Calculations on BiCe2SbSe2 (P-4m2) with r2SCAN+rVV10 yield a volume of 27.8 Å³/atom.

Calculations on Rb4NaZn3F12 (Im-3m) with r2SCAN yield a volume of 14.3 Å³/atom.

With r2SCAN, we obtain for Au2Ge2LaSr (Imm2) a volume of 24.6 Å³/atom.

With r2SCAN, we obtain for Ga4Pt3 (C2/m) a volume of 18.0 Å³/atom.

Calculations on FeMg2O6Te (P1) with r2SCAN+U yield a volume of 10.8 Å³/atom.

Calculations on Ni3PtSi4 (P21/m) with r2SCAN yield a volume of 12.7 Å³/atom.

With r2SCAN+U, we obtain for NaCeCl4 (P-1) a volume of 27.2 Å³/atom.

Calculations on Rb2Mg3GeAs4 (C222) with r2SCAN+rVV10 yield a volume of 26.9 Å³/atom.

With r2SCAN, we obtain for Ge2Ta (I4/mmm) a volume of 16.1 Å³/atom. Experimentally, Ge2Ta (P6222) has a volume of 15.79 Å³/atom (diffraction).

Calculations on Y6C2Se3S (C2/m) with r2SCAN yield a volume of 21.0 Å³/atom.

Calculations on In2NbPd9 (P4/mmm) with r2SCAN yield a volume of 15.7 Å³/atom.

With r2SCAN, we obtain for F7NbYb (P2_1/m) a volume of 15.3 Å³/atom.

With r2SCAN, we obtain for AlFeRh2 (P4/mmm) a volume of 13.3 Å³/atom.

Calculations on CrF3H3N (Aem2) with r2SCAN+U+rVV10 yield a volume of 8.9 Å³/atom.

With r2SCAN, we obtain for AlCu4 (P2_1/m) a volume of 11.9 Å³/atom.

Calculations on Cl12La7Pd (P-1) with r2SCAN+rVV10 yield a volume of 29.6 Å³/atom.

Calculations on Al4CaGa3 (P4/mmm) with r2SCAN yield a volume of 19.5 Å³/atom.

With r2SCAN, we obtain for ScNi5In7 (Imm2) a volume of 17.1 Å³/atom.

Calculations on AcS4Tl5 (C2/m) with r2SCAN+rVV10 yield a volume of 30.0 Å³/atom.

With r2SCAN, we obtain for AsLi4Pu3S8 (R-3m) a volume of 20.6 Å³/atom.

Calculations on Ir2MgSc (Fm-3m) with r2SCAN yield a volume of 15.7 Å³/atom.

With r2SCAN+U, we obtain for Rb2CuCr4O14·2H2O (P-1) a volume of 14.1 Å³/atom. Experimentally, it has a volume of 14.11 Å³/atom (diffraction).

With r2SCAN+U, we obtain for Cl5Cs2SU (I4mm) a volume of 33.8 Å³/atom.

Calculations on CaNa2O4Ru (Imma) with r2SCAN yield a volume of 11.9 Å³/atom.

With r2SCAN, we obtain for F6KOs (R-3) a volume of 14.6 Å³/atom. As measured, it has a volume of 15.14 Å³/atom (diffraction).

With r2SCAN, we obtain for HfP5Y4 (I4/mmm) a volume of 21.7 Å³/atom.

With r2SCAN, we obtain for ScZrSe2 (Imm2) a volume of 20.4 Å³/atom.

Calculations on Hf2ZrAl (P4/mmm) with r2SCAN yield a volume of 20.4 Å³/atom.

With r2SCAN+rVV10, we obtain for C13H12N4O4 (P21) a volume of 9.2 Å³/atom.

Calculations on FeIr2Mo (I4/mmm) with r2SCAN yield a volume of 14.0 Å³/atom.

Calculations on SrAuIn4 (Cmcm) with r2SCAN yield a volume of 25.6 Å³/atom.

Calculations on C4H9Br2NO2Pb2 (P-1) with r2SCAN+rVV10 yield a volume of 12.9 Å³/atom. As measured, C4H9Br2NO2Pb2 (P-1) has a volume of 13.11 Å³/atom (133 K, diffraction).